{"formula": "ZnSiN₂ (112̄0)", "sg": "P3m1", "case": "6.1 Å thick layer", "xc": "PBEsol", "theoretical band gap [eV]": 1.3}
{"formula": "TiCoLi₂O₄ (010)", "sg": "C2/m", "case": "5.9 Å thick layer", "xc": "r2SCAN", "largest spin moment on one atom [μB]": 2.519}
{"formula": "NbTaLiNaO₆", "sg": "R3", "xc": "PBE", "lattice constant a [Å]": 5.389, "lattice constant c [Å]": 13.94}
{"formula": "Pt2NiCu9", "sg": "P4/mmm", "xc": "LDA", "lattice constant a [Å]": 3.598, "lattice constant c [Å]": 10.66}
{"formula": "Si₄Ge₃C", "sg": "P4̄3m", "xc": "GFN1-xTB (tight binding)", "longitudinal speed of sound in a polycrystal [km/s]": 6.657, "transverse speed of sound in a polycrystal [km/s]": 3.573, "elastic Debye temperature [K]": 441.4}
{"formula": "YLa₃N₄", "sg": "Pm3̄m", "xc": "AM05", "remark": "doubtful: it includes the strain energy of another functional's geometry", "energy of formation [eV per atom]": -1.3}
{"formula": "cubic InN", "xc": "BLYP", "volume [Å³ per atom]": 17, "observed": "InN (P63mc): volume = 15.39 Å³/atom (diffraction)"}
{"formula": "GaAlNP", "sg": "P3m1", "case": "(11-20) surface, 6.9 Å film", "xc": "SevenNet-l3i5 (machine-learned potential)", "surface energy [J/m²]": 0.3}
{"formula": "WTaSe₄", "case": "neutral vacant tungsten site in a sheet, vs. pure elements, 36 atoms/cell", "xc": "r2SCAN", "defect formation energy [eV]": 4.1}
{"formula": "W₃NbS₃Se₅", "sg": "Pm", "xc": "PBE+D3(BJ)", "lattice constant a [Å]": 5.661, "lattice constant b [Å]": 3.270, "lattice constant c [Å]": 12.47, "density [g/cm³]": 8.169, "mean distance to the nearest neighbour [Å]": 2.464, "β of the conventional cell [°]": 90.55}
{"formula": "AlZnScO₄", "sg": "Imma", "xc": "B3LYP", "theoretical band gap [eV]": 5.8}
{"formula": "spinel Rh₂ZnO₄", "xc": "HSE06", "theoretical band gap [eV]": 3.0, "observed": "band gap = 2.2 eV (spinel, approximate)"}
{"formula": "Si₂CGe (112̄0)", "sg": "R3m", "case": "6.8 Å thick layer", "xc": "PBE", "density of states within about 0.2 eV of the Fermi level [states/eV per atom]": 0.290}
{"formula": "MgZnSSe", "sg": "P3m1", "case": "(11-20) surface, 10.1 Å film", "xc": "r2SCAN", "surface energy [J/m²]": 0.4}
{"formula": "Hf", "case": "(101̄0) surface slab, ~11 Å thick, outermost Hf replaced by Sc", "xc": "PBE", "work function [eV]": 3.3}
{"formula": "CaI2", "sg": "Pnnm", "case": "(001) surface, 9.1 Å film", "xc": "SevenNet-0 (machine-learned potential)", "surface energy [J/m²]": 0.2}